Calculated properties

magnesium metagermanate (Pbca), under biaxial strain of -0.75% in the (001) plane by PET-OMAD-S (machine-learned potential) (remark: without LO-TO splitting) → highest Γ-point phonon frequency 893 cm⁻¹ [experiment: unstrained MgGeO3 (Pbca): highest zone-centre phonon = 903 cm⁻¹ (powder, micro-Raman spectroscopy)]
Sr2Sb2O7 (Cmcm) by SCAN → theoretical band gap 0.0 eV [experiment: Sr2Sb2O7 (orthorhombic, Imma): band gap = 4.3 eV (powder, UV-vis diffuse reflectance)]
CaHF (Pmmn) by TASK → hole eff. mass (directional harmonic avg.) 0.924 m_0, median photon energy of the optical transitions 11.98 eV
MgPb₃S₄ (R-3m) by PET-OMAD-S (machine-learned potential) → lowest zone-center optical phonon frequency (negative if imaginary) 39.39 cm⁻¹
Sn₂BO₃Br (P321) by LAK → volume per atom 20 Å3/atom
methane (I-43m) by rVV10 (remark: without LO-TO splitting) → highest Γ-point phonon frequency 3064 cm⁻¹
Fe₃Al₂ (Fdd2) by DFT (PBEsol) → volume per atom 12 Å3/atom
niobium monoboride (Pnma) by DFT (r2SCAN) → density of states N(E) averaged over approximately EF ± 0.4 eV 0.220 states/eV per atom, VRH shear modulus G 208.6 GPa, modulus of elasticity (Hill average) 498.6 GPa, νH 0.195, longitudinal sound speed in the polycrystalline material 8.553 km s⁻¹, polycrystalline shear wave velocity 5.264 km s⁻¹
perovskite cadmium titanate (Pnma), under uniaxial strain of -0.8% in the [001] direction by DFT (r2SCAN) (remark: doubtful) → conduction-band effective mass 0.89 m_0
Mg₃WCu₁₂ (P4/mmm) by SevenNet-l3i5 (machine-learned potential) → lowest zone-center optical phonon frequency (negative if imaginary) 52.67 cm⁻¹
YNaSn₂S₄ (P2/m), lattice parameters set to YAgSn₂S₄ values by DFT (PBEsol) → theoretical minimum vertical band gap 0.526 eV
Sn2S3Te (P3m1) by DFT (LDA) → density of states N(E) averaged over approximately EF ± 0.2 eV 0.258 states/eV per atom
Co (Fm-3m), -1% uniaxial strain along [001] by DFT (PBEsol) → volume per atom 10 Å3/atom [experiment: unstrained Co (Fm-3m): volume = 11.13 Å³/atom (291 K, diffraction)]
ScInGa₂N₄ (P4/mmm) by WC (remark: doubtful: it includes the strain energy of another functional's geometry) → formation energy -0.6 eV atom⁻¹
K4BeAsP (R3m) by DFT (LDA) → theoretical band gap 0.8 eV
Ga2NP (R3m), at 8 GPa by DFT (r2SCAN) → volume per atom 15 Å3/atom
carbon diselenide (Cmce), P = 4.5 GPa by hybrid DFT (HSE06) → theoretical minimum vertical band gap 1.877 eV
C₂N₂Te₃ (Pnma) by evGW@r²SCAN → theoretical band gap 3.6 eV
CH7Ga3O (P-1), -3.6% biaxial strain in the (010) plane by rVV10 → largest Ga–ligand distance in the first coordination shell 1.774 Å, strain component in the direction normal to (010) 7.284 %
HfSnPt2S8 (P2/m), on the lattice of TiSnPt2S8 by r²SCAN+rVV10 → average nearest-neighbour interatomic distance 2.455 Å, mean bond length between the Hf site and its 6 nearest neighbours 2.532 Å
VCo5Cu2 (I4/mmm) by WC (remark: doubtful) → net magnetic moment μ 0.6 μ_B/atom
ThRhAs (F-43m) by DFT (PBEsol) → volume per atom 22 Å3/atom
C15 Ni₂Gd by DFT (PBEsol) → formation energy -0.4 eV atom⁻¹
TiPt2Al (Fm-3m) by EAM (force field) → volume per atom 16 Å3/atom